{"compound": "NaSbN2", "space_group": "R-3m, #166", "method": "PET-OMat-S (machine-learned potential)", "cell volume per atom [A^3/atom]": 12.9}
{"compound": "ThCu2Sn2", "space_group": "P4/nmm, #129", "system": "under biaxial strain of +1% in the (001) plane", "method": "PET-OMat-S (machine-learned potential)", "cell volume per atom [A^3/atom]": 21.2}
{"compound": "cesium thallium trichloride", "space_group": "Fm-3m, #225", "method": "MACE-MPA-0 (machine-learned potential)", "cell volume per atom [A^3/atom]": 36.5}
{"compound": "Cu2HgCl4", "space_group": "I-42m, #121", "method": "PET-OMAD-S (machine-learned potential)", "cell volume per atom [A^3/atom]": 23.3}
{"compound": "Hg2Zn2SeSTe2", "space_group": "P3m1, #156", "method": "Stillinger-Weber (force field)", "cell volume per atom [A^3/atom]": 27.4}
{"compound": "Pt4SSe4Te3", "space_group": "Cm, #8", "system": "under biaxial strain of +3.6% in the (001) plane", "method": "PBE+D3(BJ)", "cell volume per atom [A^3/atom]": 22.5}
{"compound": "molybdenum phosphide", "space_group": "P6_3/mmc, #194", "system": "optimized from the NiAs prototype", "method": "PET-OMAD-S (machine-learned potential)", "cell volume per atom [A^3/atom]": 14.1, "lab value": "MoP (P-6m2): volume 14.35 Å³/atom (diffraction)"}
{"compound": "brookite titanium dioxide", "space_group": "Pbca, #61", "system": "under biaxial strain of +1.6% in the (010) plane", "method": "MACE-MPA-0+D3(BJ) (machine-learned potential)", "cell volume per atom [A^3/atom]": 11.0, "lab value": "unstrained TiO2 (Pbca): volume 10.72 Å³/atom (diffraction)"}
{"compound": "γ''-iron mononitride", "system": "under biaxial strain of +0.5% in the (001) plane", "method": "DFT-LDA", "cell volume per atom [A^3/atom]": 9.0, "lab value": "unstrained FeN (F-43m): volume 9.99 Å³/atom (diffraction)"}
{"compound": "FeCo2Au4", "space_group": "R-3m", "method": "DFT (PBEsol)", "cell volume per atom [A^3/atom]": 14.7}
{"compound": "Ga7N4P3", "space_group": "R3m, #160", "system": "+2% strain applied along the [0001] axis", "method": "DFT (PBEsol)", "cell volume per atom [A^3/atom]": 15.0}
{"compound": "CuGaSiO4", "space_group": "Cc, #9", "system": "under biaxial strain of +1% in the (001) plane", "method": "r2SCAN meta-GGA", "cell volume per atom [A^3/atom]": 11.4}